Computed values

compound & symmetry & case & theory & average volume per atom [Å³/atom] & lab value \\
\hline
GeO$_{8}$Si$_{3}$ & C2, #5 & uniaxial strain ε = +1.6% along [010] & DFT-PBEsol & 15 & - \\
lead zinc bismuth iodide PbZnBiI & P-6m2, #187 & - & DFT (LDA) & 31 & - \\
orthorhombic PtSi & Pnma, #62 & (001) in-plane biaxial strain of -2.4% & SevenNet-l3i5 (machine-learned potential) & 15 & unstrained PtSi (Pnma): volume = 14.79 Å³/atom (diffraction) \\
Ge$_{4}$Si$_{2}$Ti$_{2}$W & C2, #5 & - & MACE-MPA-0 (machine-learned potential) & 15 & - \\